With PET-OMAD-S (machine-learned potential), we obtain for Zn2SeTe in R-3m (remark: without LO-TO splitting) a highest optical phonon frequency at Γ of 150 1/cm.
Calculations on Ti5HfCN5 in Cm with PET-MAD-S 1.6 (machine-learned potential) (remark: without LO-TO splitting) yield a highest optical phonon frequency at Γ of 686 1/cm.
Calculations on NaCuS in P4/nmm (+1% biaxial strain in the (001) plane) with PET-MAD-S 1.6 (machine-learned potential) (remark: without LO-TO splitting) yield a highest optical phonon frequency at Γ of 261 1/cm.
With SevenNet-0 (machine-learned potential), we obtain for Cd3Ga2O6 in R3m (remark: without LO-TO splitting) a highest optical phonon frequency at Γ of 539 1/cm.
As measured, ScN (Fm-3m) has a highest zone-centre phonon of 340.7 cm⁻¹ (film, spectroscopic ellipsometry). Calculations on B1 ScN with DFT (r2SCAN) (remark: without LO-TO splitting) yield a highest optical phonon frequency at Γ of 305 1/cm.
Calculations on Cd4HgSe5 in I-4 with DFT (PBEsol) (remark: without LO-TO splitting) yield a highest optical phonon frequency at Γ of 190 1/cm.
With optB86b-vdW, we obtain for hcp Ag (remark: without LO-TO splitting) a highest optical phonon frequency at Γ of 171 1/cm.
Calculations on NbRu2Al in P4/mmm (+2.25% shear strain between [110] and [001]) with revPBE (remark: without LO-TO splitting) yield a highest optical phonon frequency at Γ of 365 1/cm.
Calculations on β-LiAl in Fd-3m with DFT (r2SCAN) (remark: without LO-TO splitting) yield a highest optical phonon frequency at Γ of 364 1/cm.
With PET-OMAD-S (machine-learned potential), we obtain for HfW2Mo3N6 in P-3m1 (remark: without LO-TO splitting) a highest optical phonon frequency at Γ of 611 1/cm.
With PBE+D3(BJ), we obtain for WSTe in R3m (+1.5% shear strain between [0001] and [1-100]) (remark: without LO-TO splitting) a highest optical phonon frequency at Γ of 396 1/cm.
As measured, WS2 (P63/mmc) has a highest zone-centre phonon of 438 cm⁻¹ (at 300 K, by infrared reflectance, on a pressed pellet). With DFT (LDA), we obtain for 2H-WS2 in P63/mmc (remark: without LO-TO splitting) a highest optical phonon frequency at Γ of 441 1/cm.
With CHGNet 0.3.0 (machine-learned potential), we obtain for δ′-LiAl3 in Pm-3m (+4.5% shear strain between [001] and [110]) (remark: without LO-TO splitting) a highest optical phonon frequency at Γ of 362 1/cm.
With DFT (PBEsol), we obtain for PbZnO2 in P4/nmm (+3% biaxial strain in the (001) plane) (remark: without LO-TO splitting) a highest optical phonon frequency at Γ of 468 1/cm.
With PET-OMAD-S (machine-learned potential), we obtain for Ta3VC2N2 in P3m1 (remark: without LO-TO splitting) a highest optical phonon frequency at Γ of 675 1/cm.
Calculations on LiPbN in P42/mmc with PET-MAD-S 1.6 (machine-learned potential) (remark: without LO-TO splitting) yield a highest optical phonon frequency at Γ of 730 1/cm.